MgO
functional: revPBE
bulk elastic modulus: 141 GPa
lab value: bulk modulus = 162.2 GPa (periclase)

tetragonal GeO2
functional: r2SCAN0
isotropic shear modulus: 166 GPa
aggregate Young's modulus: 418 GPa
orientation-averaged Poisson's ratio: 0.255
single-crystal elastic constant C11: 375 GPa
single-crystal elastic constant C12: 209 GPa
single-crystal elastic constant C13: 200 GPa
lab value: shear modulus = 150.9 GPa (rutile, 293 K, Hill average of single-crystal elastic constants, ultrasonic pulse), Young's modulus = 378 GPa (tetragonal, isotropic average), Poisson's ratio = 0.256 (rutile, 293 K, Hill average of single-crystal elastic constants, ultrasonic pulse), C11 = 337.2 GPa (single crystal, ultrasonics), C12 = 188.2 GPa (single crystal, ultrasonics), C13 = 187.4 GPa (rutile structure, 298 K)

Cr [Im-3m]
functional: HSE06+D3
theoretical Eg: 0.00 eV
lab value: band gap = 0 eV (a metal, no gap)

cubic Li2S
functional: HSEsol
volume: 15.0 Å^3/atom
lab value: volume = 15.62 Å³/atom (diffraction)

rock-salt RbH [Fm-3m]
functional: B3LYP
volume: 28.2 Å^3/atom
lab value: volume = 27.50 Å³/atom (diffraction)

orpiment (As2S3)
functional: vdW-DF-cx
theoretical smallest valence-to-conduction band separation at the same k-point: 1.76 eV
lab value: As2S3 (phase not stated): smallest direct gap = 2.9 eV (single crystal, 10 K, strong direct-transition edge, optical absorption)

C14 Al2Hf
functional: PBE0
E_form: -0.52 eV/atom

UO2 [Fm-3m]
functional: r2SCAN+D3
E_form: -3.67 eV/atom
lab value: formation enthalpy = -1085 kJ/mol (cubic, 298 K)

rock-salt KCl [Fm-3m]
functional: B3LYP
unit-cell edge length a: 6.399 Å
lab value: a = 6.29 Å (face-centered cubic, powder)

full-Heusler SnMnNi2
functional: HSE
unit-cell edge length a: 6.058 Å
lab value: a = 6.048 Å (L2_1 (Heusler))

K2O2 [Cmce]
functional: vdW-DF-cx
volume: 18.8 Å^3/atom
lab value: volume = 19.10 Å³/atom (diffraction)

LiF
functional: rVV10
single-crystal elastic constant C33: 126 GPa
single-crystal elastic constant C44: 62.1 GPa
single-crystal elastic constant C66: 62.1 GPa
lab value: C44 = 64.9 GPa (rock salt)

C15 Co2Nb
functional: rVV10
magnetic moment per atom: 0.00 μB/atom

CoZr2 [I4/mcm]
functional: vdW-DF2
site-resolved spin magnetic moment of Zr: 0.00 μ_B
site-resolved spin magnetic moment of Co: 0.00 μ_B

Sm2O3 [C2/m]
functional: r²SCAN
unit-cell edge length a: 14.247 Å
lattice parameter b: 3.618 Å
lattice parameter c: 8.865 Å
β: 99.93 deg
lab value: a = 14.16, b = 3.621, c = 8.84 Å (powder X-ray diffraction, on the paper's own axes)

rock-salt YbSe [Fm-3m]
functional: r²SCAN
bulk elastic modulus: 58 GPa
lab value: bulk modulus = 61 GPa (powder, high-pressure X-ray diffraction)